When ordered Sn0.25Si0.75 (#156) (at a pressure of 1 GPa) is calculated with DFT-HSE06, the theoretical bandgap is 0.47 eV.
We ran DFT-r2SCAN on ordered InPSTe0.5Se2.5 (#1) and found that its V/N is 29.0 Å^3/atom.
We ran WC on chalcopyrite MgSiAs2 (I-42d) (+0.8% biaxial strain in the (100) plane) and found that its theoretical bandgap is 1.15 eV. As measured, unstrained MgSiAs2 (I-42d) has a band gap of 1.83 eV.
When Ba3In4O9 (barium indium oxide) (#155) is calculated with DFT-PBEsol, the elastic tensor component C44 is 25.74 GPa, the νH is 0.335, the longitudinal acoustic velocity (polycrystalline average) is 5.006 km/s, the transverse sound velocity vt of the polycrystalline aggregate is 2.496 km/s and the Debye characteristic temperature from elastic data is 335.9 K.
We ran OFR2 on Fe2AlSi (iron aluminum silicide) (#123) and found that its mean density of states in a window of roughly ±0.4 eV centred on EF is 0.841 states/eV per atom.
When CaGeN (#129) is calculated with DFT-r2SCAN, the V/N is 15.9 Å^3/atom.
We ran DFT-PBEsol on WAl (I41/amd) and found that its density is 11.73 g/cc, its mean distance to the closest neighbouring atom is 2.686 Å, its lattice parameter a is 4.408 Å, its c lattice constant is 6.144 Å and its minimum distance from W to any other atom is 2.686 Å.
When Ga3BNSb3 (#8) is calculated with DFT-PBEsol, the theoretical bandgap is 0.00 eV.
We ran PET-OMat-S (machine-learned potential) on BaPt3Ge2 (barium platinum germanide) (#191) (remark: doubtful: it relaxed to a cell whose proportions differ from the given one's by over 8%) and found that its polycrystalline shear modulus in the Voigt-Reuss-Hill approximation is 30.75 GPa, its Hill-averaged Young's modulus is 84.21 GPa, its elastic tensor component C11 is 141.9 GPa, its elastic tensor component C12 is 80.37 GPa, its elastic tensor component C13 is 82.28 GPa and its elastic tensor component C33 is 208.4 GPa.
We ran TPSS on RbKO (rubidium potassium oxide) (#166) and found that its formation enthalpy is -0.96 eV atom⁻¹.
We ran DFT-HSE06 on Cs2K2GaI5 (cesium potassium gallium iodide) (#5) (remark: doubtful: it includes the strain energy of another functional's geometry) and found that its enthalpy of mixing ΔH_mix from the I4 end members K4GaI5 and Cs4GaI5 is 12.45 meV per atom.
When the Mg-Ti-Cu compound MgTi2Cu3 (#123) is calculated with SOGGA, the theoretical bandgap is 0.00 eV.
When Pd3Zn (P-6m2) is calculated with DFT-PBEsol, the mean density of states in a window of roughly ±0.2 eV centred on EF is 0.941 states/eV per atom, the mean Fermi velocity ⟨vF⟩ is 3.609 10⁵ m/s, the orientationally averaged unscreened plasma frequency is 5.934 eV, the ab-plane unscreened plasma frequency is 6.229 eV, the ħω_p,c is 5.295 eV and the orientation-averaged ρλ product is 8.693 10⁻¹⁶ Ω m².
We ran DFT-PBEsol on ordered Na0.5Li0.5AlO2 (#166) ((2+2) SL) and found that its V/N is 8.8 Å^3/atom.
When Hf4CoSi (hafnium cobalt silicide) (#97) (in the Ta4CoSi lattice) is calculated with BLYP, the mean density of states in a window of roughly ±0.2 eV centred on EF is 0.825 states/eV per atom.
We ran DFT-HSE06 on CdCu6Si (cadmium copper silicide) (#187) and found that its mean density of states in a window of roughly ±0.2 eV centred on EF is 0.263 states/eV per atom.
We ran PET-OMAD-S (machine-learned potential) on ordered Ge0.25Si0.75 (#59) (remark: without LO-TO splitting) and found that its highest optical phonon frequency at Γ is 492 cm^-1. Experimentally, Ge0.25Si0.75 (diamond-type random alloy, Fd-3m) has a highest zone-centre phonon of 502 cm⁻¹ (film, 300 K, Raman scattering).
When CV2 (#164) is calculated with DFT (LDA) (remark: without LO-TO splitting), the highest optical phonon frequency at Γ is 712 cm^-1.
We ran mBEEF on CoGe2 (cobalt digermanide) (#58) (remark: doubtful: it includes the strain energy of another functional's geometry) and found that its energy relative to the I4/mcm phase is 59.65 meV per atom.
When ordered Sn0.2Si0.8C (#44) is calculated with PET-OMat-S (machine-learned potential), the formation enthalpy is -0.01 eV atom⁻¹.
We ran DFT-HSE06 on ordered Al0.5In0.25Ga0.25N (#38) and found that its formation enthalpy is -0.79 eV atom⁻¹.
When the Sr-Ba-La-Zn compound Sr8BaLaZn2 (#139) is calculated with r2SCAN+SOC, the theoretical bandgap is 0.00 eV.
When cristobalite-type germanium(IV) oxide (#92) is calculated with HSE06+BSE, the Eb (lowest direct exciton) is 0.854 eV and the n_BSE(589 nm) is 1.762. Measurements on GeO2 (amorphous) find a refractive index of 1.607 (at 589 nm).
When TiSnPtS6 (titanium tin platinum sulfide) (#146) (biaxially strained by +1.2% in the (0001) plane) is calculated with r2SCAN+D3(BJ) (remark: doubtful: the cells may differ in a second way, such as a distortion that only some of them made, so their differences needn't come from the stated change), the lowest zone-center optical phonon frequency (negative if imaginary) is 12.84 cm^-1.